Task: estimate the Stillinger-Weber (force field) result for ZnHgTe2 in P3m1 (-1.5% biaxial strain in the (11-20) plane).
Answer: average volume per atom 30.4 Å3/atom

Q: What does hybrid DFT (HSE06) give for orthorhombic MoB (+0.8% biaxial strain in the (001) plane)?
A: The average volume per atom is 10.3 Å3/atom.
In the lab, unstrained MoB (I41/amd) shows a volume of 10.23 Å³/atom (diffraction).

Task: estimate the DFT-PBEsol result for monoclinic VP$_2$ in C2/m (-1.6% uniaxial strain along [001]).
Answer: average volume per atom 13.1 Å3/atom

Task: estimate the DFT-PBEsol result for rhombohedral ordered CdSe$_{0.25}$Te$_{0.75}$ in R-3m.
Answer: average volume per atom 25.8 Å3/atom

Q: What does TM give for tetragonal B$_2$AsSb in P-4m2?
A: The average volume per atom is 15.5 Å3/atom.

Task: estimate the hybrid DFT (HSE06) result for orthorhombic Ta$_2$TiMo$_9$ in Immm.
Answer: average volume per atom 15.7 Å3/atom

Q: What does DFT-PBEsol give for rhombohedral NaScAg$_2$Cl$_6$ in R3?
A: The average volume per atom is 23.2 Å3/atom.

Task: estimate the hybrid DFT (HSE06) result for tetragonal Ni$_2$B in I4/mcm.
Answer: average volume per atom 8.5 Å3/atom
Experiment gives it a volume of 8.82 Å³/atom (diffraction).

Task: estimate the DFT-PBEsol result for rhombohedral In$_2$Al$_3$As$_2$Sb$_3$ in R3m (-3% biaxial strain in the (0001) plane).
Answer: average volume per atom 27.5 Å3/atom

Task: estimate the r²SCAN+rVV10 result for monoclinic C$_6$Br$_4$O$_6$Ru$_2$ in C2/m.
Answer: average volume per atom 18.9 Å3/atom

Q: What does hybrid DFT (HSE06) give for rhombohedral Ba$_2$SrMnReO$_8$ in R3m?
A: The average volume per atom is 16.0 Å3/atom.

Q: What does DFT-PBEsol give for tetragonal NbVF$_6$ in I4/mmm (+0.5% uniaxial strain along [110])?
A: The average volume per atom is 15.8 Å3/atom.